First-principles data

Within HISS, Co5PdHfGe4 (Amm2) is found to have a theoretical band gap of 0.00 eV.

Within r²SCAN, a (10-10) slab of Mn2ZnC (P63/mmc) (12.2 Å film) is found to have a theoretical band gap of 0.00 eV.

Bi3InSe6 (Cmc21) was studied in HSE12s, where its theoretical band gap equals 1.39 eV. Experimentally, Bi1.5In0.5Se3 (alloy, R-3m) has a band gap of 0.6 eV (film, optical).

A (11-20) slab of MgZn4S4Te (R3m) (3.9 Å film) was studied in HSE06, where its theoretical band gap equals 3.85 eV.

Within HSE06, the (100) surface of Pt2Pd8Bi (C2/m) (13.8 Å film) is found to have a theoretical band gap of 0.00 eV.

Within PBEsol, the (110) surface of LaYS3 (P21/m) (10.6 Å film) is found to have a theoretical band gap of 1.37 eV.

The (100) surface of Sr2MgSb2 (Cmc21) (4.7 Å film) was studied in HISS, where its theoretical band gap equals 1.11 eV.

A (100) slab of UPb2 (Cmmm) (6.7 Å film) was studied in HSE06, where its theoretical band gap equals 0.00 eV.

In2TeSe (P-3m1) was studied in TASK, where its theoretical band gap equals 1.32 eV.

Cd8SeS3Te4 (Pm) was studied in PBEsol0, where its theoretical band gap equals 1.39 eV.

MnFeAu4Pd3 (Cm) was studied in HSE06, where its theoretical band gap equals 0.00 eV.

CuTe2Se2 (C2/c) was studied in HSE06, where its theoretical band gap equals 0.00 eV.